formula & symmetry & method & result & measured \\
\hline
C3Cl5Gd6 & C2/m, monoclinic & DFT-r2SCAN & percentage of the positive CTE contribution offset by negative-Grüneisen modes at room temperature (r2SCAN) 0.00 %; direction-averaged CLTE at room temperature (full QHA with r2SCAN) 12.8 ppm/K; Eα² at room temperature (Young's modulus E, mean linear CTE α from r2SCAN) 11.7 J/(m³ K²) & - \\
B2Mg2Rh5V & P4/mbm, tetragonal & DFT-r2SCAN & percentage of the positive CTE contribution offset by negative-Grüneisen modes at room temperature (r2SCAN) 0.00 %; direction-averaged CLTE at room temperature (full QHA with r2SCAN) 9.4 ppm/K; per-kelvin thermal expansion mismatch stress on a silicon wafer (using the r2SCAN expansivity) 2.27 MPa/K & - \\
Lu2Si2O7 & C2/m & DFT-r2SCAN & percentage of the positive CTE contribution offset by negative-Grüneisen modes at room temperature (r2SCAN) 34 %; direction-averaged CLTE at room temperature (full QHA with r2SCAN) 2.0 ppm/K & linear thermal expansion coefficient 5.4 10⁻⁶/K (polycrystal, 295 to 1523 K, dilatometry up to 1250 °C) \\
AsCaRh6Si3 & P-6m2, hexagonal & DFT-r2SCAN & percentage of the positive CTE contribution offset by negative-Grüneisen modes at room temperature (r2SCAN) 0.00 %; direction-averaged CLTE at room temperature (full QHA with r2SCAN) 9.1 ppm/K & - \\
Mg9Ni4Y11 & Cmmm, orthorhombic & DFT-r2SCAN & percentage of the positive CTE contribution offset by negative-Grüneisen modes at room temperature (r2SCAN) 0.00 %; direction-averaged CLTE at room temperature (full QHA with r2SCAN) 14.2 ppm/K & - \\
FeCoSi2 & P21 & DFT-r2SCAN & percentage of the positive CTE contribution offset by negative-Grüneisen modes at room temperature (r2SCAN) 0.00 %; direction-averaged CLTE at room temperature (full QHA with r2SCAN) 9.2 ppm/K & - \\
MgTi4N5 & Immm & DFT-r2SCAN & percentage of the positive CTE contribution offset by negative-Grüneisen modes at room temperature (r2SCAN) 0.00 %; direction-averaged CLTE at room temperature (full QHA with r2SCAN) 8.2 ppm/K & - \\
kesterite Ag2ZnGeS4 & I-4 & DFT-r2SCAN & percentage of the positive CTE contribution offset by negative-Grüneisen modes at room temperature (r2SCAN) 19 % & - \\